Within r2SCAN meta-GGA, L21 Ru2FeSn is found to have a bulk modulus of 218 GPa. hexagonal GdYN2 [P-6m2] was studied in PET-OMat-S (machine-learned potential), where its bulk modulus equals 124 GPa. γ-elemental iron was studied in SevenNet-l3i5 (machine-learned potential) (remark: doubtful: the cell is unstable against strain in DFT), where its bulk modulus equals 122 GPa. When Fe (Fm-3m) is measured, the bulk modulus is 127 GPa (fcc, zero-pressure term of linear pressure fit, synchrotron X-ray diffraction). Within GGA-PBEsol, orthorhombic SiSn [Pmm2] is found to have a bulk modulus of 60 GPa. Within DFT-LDA, cubic Si3As4 [P-43m] (lattice parameters set to Ge3As4 values) is found to have a bulk modulus of 48 GPa. L12 Pt3In [Pm-3m] was studied in MACE-MPA-0 (machine-learned potential), where its bulk modulus equals 189 GPa. Within GGA-PBEsol, rock-salt TiN [Fm-3m] is found to have a bulk modulus of 302 GPa. Measurements on TiN (Fm-3m) find a bulk modulus of 277 GPa. Within GGA-PBEsol, Zn3PbTe4 [P63mc] is found to have a bulk modulus of 40 GPa. tetragonal Ba3TaZr2O9 [P4/mmm] was studied in SevenNet-0 (machine-learned potential), where its bulk modulus equals 155 GPa. Within WC, rock-salt HfC [Fm-3m] is found to have a bulk modulus of 256 GPa. Experimentally, it has a bulk modulus of 241 GPa (298 K). Within MACE-MPA-0 (machine-learned potential), monoclinic Al5PAs2Sb2 [Cm] is found to have a bulk modulus of 68 GPa. A15 Nb3Si [Pm-3n] was studied in GGA-PBEsol, where its bulk modulus equals 196 GPa. wurtzite boron nitride was studied in GGA-PBEsol, where its bulk modulus equals 385 GPa. Experimentally, it has a bulk modulus of 410 GPa (wurtzite). Within r2SCAN meta-GGA, B20 RuGe [P2_13] is found to have a bulk modulus of 186 GPa. monoclinic Sc2YAl3N6 [C2/m] was studied in PET-OMat-S (machine-learned potential), where its bulk modulus equals 158 GPa. Within SevenNet-0 (machine-learned potential), trigonal copper(I) gallium oxide (CuGaO2) [P3m1] is found to have a bulk modulus of 112 GPa. In experiments on CuGaO2 (delafossite, R-3m), the bulk modulus is 202 GPa (powder). Within SevenNet-l3i5 (machine-learned potential), hexagonal Cu5Al3 [P-6m2] is found to have a bulk modulus of 120 GPa. tetragonal Pb2AlNbO6 [P4/mmm] was studied in DFT-LDA, where its bulk modulus equals 199 GPa. Within SevenNet-l3i5 (machine-learned potential), Sc2SnO5 [Pnma] is found to have a bulk modulus of 83 GPa. Within PET-MAD-S 1.6 (machine-learned potential), monoclinic Hf2Zr3TiN6 [Cm] is found to have a bulk modulus of 216 GPa. tetragonal GaCu2Zn [P4/mmm] was studied in GGA-PBE, where its bulk modulus equals 108 GPa. Within PET-OMAD-S (machine-learned potential), rock-salt AlP [Fm-3m] is found to have a bulk modulus of 115 GPa. In experiments on AlP (F-43m), the bulk modulus is 95 GPa. tetragonal LaAlS3 [I-4m2] (lattice parameters set to LaAlSe3 values) was studied in PET-OMat-S+D3(BJ) (machine-learned potential), where its bulk modulus equals 35 GPa. Within r²SCAN+rVV10, gold (Au) is found to have a bulk modulus of 166 GPa. As measured, it has a bulk modulus of 180 GPa (fcc). Within PET-OMAD-S (machine-learned potential), monoclinic GaAlSb2 [Cm] is found to have a bulk modulus of 57 GPa. YGaN2 [R-3m] was studied in PET-MAD-S 1.6 (machine-learned potential), where its bulk modulus equals 185 GPa. bcc cobalt metal was studied in EAM (force field) (remark: doubtful: the cell is unstable against strain in DFT), where its bulk modulus equals 203 GPa. Experimentally, Co (P63/mmc) has a bulk modulus of 191.4 GPa (isothermal). Within DFT-LDA, cubic PtAu [Pm-3m] is found to have a bulk modulus of 243 GPa. monoclinic Al4As3Sb [Cm] was studied in SevenNet-l3i5+D3(BJ) (machine-learned potential), where its bulk modulus equals 63 GPa. Within PET-OMat-S (machine-learned potential), monoclinic ZrTi6PtSi8 [Pm] is found to have a bulk modulus of 138 GPa. rhombohedral Pb2NbTiO6 [R3m] was studied in SevenNet-l3i5 (machine-learned potential), where its bulk modulus equals 119 GPa. hexagonal TaMo2N3 [P-6m2] was studied in PET-OMat-S (machine-learned potential), where its bulk modulus equals 351 GPa.